Mo6PbS8 in R-3, +1.2% biaxial strain in the (0001) plane
functional: GGA-PBEsol
V/N: 18.5 Å^3/atom
experimental value: unstrained Mo6PbS8 (R-3): volume = 18.63 Å³/atom (diffraction)

ErRh3C in Pm-3m
functional: GGA-PBE
density of states within about 0.2 eV of the Fermi energy: 3.872 states/eV per atom
spin polarization near EF: -91.15 %
maximum spin magnetic moment on a single atom: 2.639 μB

ordered Ta0.5Nb0.5N in P4/mmm
functional: GGA-PBE
density of states within about 0.2 eV of the Fermi energy: 0.414 states/eV per atom
average vF: 8.416 10⁵ m/s
modulus of rigidity (Hill average): 121.4 GPa
aggregate Young's modulus Y (VRH): 323.4 GPa
C11: 476.5 GPa
C12: 336.1 GPa

cubic perovskite BaFeO3, magnetic ordering: ferromagnetic
functional: BLYP
E_f: -2.15 eV/atom

Li3Mg in Fm-3m
functional: DFT-LDA
V/N: 18.9 Å^3/atom

AgCuBr2 in R3m, ε_[0001] = +0.75%, uniaxial
functional: GGA-PBE
a-axis length: 4.164 angstrom
lattice constant c: 21.59 angstrom
crystal density: 5.090 g/cm^3
mean distance to the closest neighbouring atom: 2.533 angstrom
minimum distance from Ag to its nearest neighbors: 2.684 angstrom
longest Ag–X distance (X = first-shell neighbor): 2.725 angstrom

LuAlZrO5 in Amm2, at 6 GPa
functional: WC
hole eff. mass (directional harmonic avg.): 1.775 m_e

LiMn2S4 in Fd-3m, ε_[110] = -1.5%, uniaxial
functional: GGA-PBE
crystal density: 3.423 g/cm^3
mean distance to the closest neighbouring atom: 2.338 angstrom
minimum distance from S to its nearest neighbors: 2.335 angstrom
longest S–X distance (X = first-shell neighbor): 2.350 angstrom
average lateral strain: 0.456 %

Hf2N2S in P-3m1
functional: DFT-LDA
calculated energy band gap: 0.74 eV

ErMn6Ag6 in C2/m
functional: GGA-PBE
a-axis length: 10.32 angstrom
unit-cell parameter b: 9.432 angstrom
lattice constant c: 5.082 angstrom
lattice angle β of the conventional cell: 118.2 deg

MoReS2Te2, two-dimensional crystal, uniaxial strain of +2.4% parallel to the shortest primitive vector, no Poisson relaxation
functional: PET-OMAD-S (machine-learned potential)
E_strain: 4.537 meV atom⁻¹
uniaxial stress (tension positive): 1.920 N/m

CuAu-ordered GaP0.5As0.5, biaxial ε∥ = -0.8%, (001) plane
functional: PBE+D3
hole eff. mass (directional harmonic avg.): 0.129 m_e
E_strain: 1.073 meV atom⁻¹
mean in-plane stress σ∥ (positive = tensile): -0.995 GPa

PbBr2, two-dimensional crystal
functional: GGA-PBE
hole eff. mass (directional harmonic avg.): 2.271 m_e
mean 2D Young's modulus: 14.35 N/m

AuO2F6 in P-1, +1.5% biaxial strain in the (001) plane
functional: rev-vdW-DF2
V/N: 13.1 Å^3/atom
experimental value: unstrained AuO2F6 (P-1): volume = 13.06 Å³/atom (diffraction)

MoCo9 in P-6m2
functional: GGA-PBEsol
magnetic moment per atom: 1.33 μB per atom

Ga3P2Sb in P3m1
functional: PBE+D3(BJ)
bulk modulus K: 70 GPa

CoMn3O7 in R-3
functional: PBE+U
E_f: -1.75 eV/atom

K2PbClF6 in Fm-3m, pressure: 2 GPa
functional: rev-vdW-DF2
V/N: 20.0 Å^3/atom

GaAl6P7 in R3m
functional: GGA-PBEsol
remark: without LO-TO splitting
maximum zone-center phonon frequency (no LO-TO splitting): 479 cm⁻¹

K2Mn6O7 in P4_2/mnm
functional: PBE+U
a-axis length: 11.20 angstrom
lattice constant c: 3.555 angstrom

Co4InGe3 in R3
functional: GGA-PBEsol
V/N: 12.7 Å^3/atom

ordered KBr0.5I0.5 in P4/mmm
functional: GGA-PBE
me*: 0.37 m_e

La2YLuO6 in Pm, ε_[010] = -2.4%, uniaxial
functional: GGA-PBE
E_strain: 0.472 meV atom⁻¹
axial stress under uniaxial loading (tensile positive): -0.231 GPa

ZrSi2N4 in R3m, using the GeSi2N4 cell parameters
functional: GGA-PBE
calculated energy band gap: 1.83 eV